Ca6Pd2SbAu3 (Immm); HSE06 hybrid DFT; calculated energy band gap 0.00 eV
ZrAuAl (Amm2); DFT-LDA; DOS near E_F (about ±0.4 eV) 0.639 states/eV per atom
N (P6_3/mmc, #194), P = 1.5 GPa; PBEsol+D3(BJ) (remark: without LO-TO splitting); highest-frequency Γ mode without LO–TO splitting 2375 cm-1 [experimental value: N2 (Pa-3) at ambient pressure: highest zone-centre phonon 2328 cm⁻¹ (Raman)]
N1 Y2 (R-3m, #166); r2SCAN meta-GGA; DOS near E_F (about ±0.2 eV) 0.651 states/eV per atom; average Fermi velocity 3.469 10⁵ m/s; directionally averaged bare plasma frequency 3.432 eV; basal-plane Drude plasma energy ħω_p 3.935 eV; ħω_p,c 2.088 eV; ρ × λ (directional average) 16.27 10⁻¹⁶ Ω m²
Ga2 Te3 (I4_1md, #109); HISS; calculated energy band gap 1.92 eV [experimental value: Ga2 Te3 (F-43m): band gap 1.1 eV (298 K)]
Al5P3As2 (R3m), -1.2% biaxial strain in the (0001) plane; SCAN0; calculated minimum direct band gap 3.996 eV
LaPt3P (P4mm); r2SCAN meta-GGA; bulk resistivity × MFP, c direction 15.06 10⁻¹⁶ Ω m²
Fe4 Hf1 Si3 (P4/mmm, #123), (001)-plane biaxial strain: -2%; r2SCAN meta-GGA; V/N 11.1 Å³/atom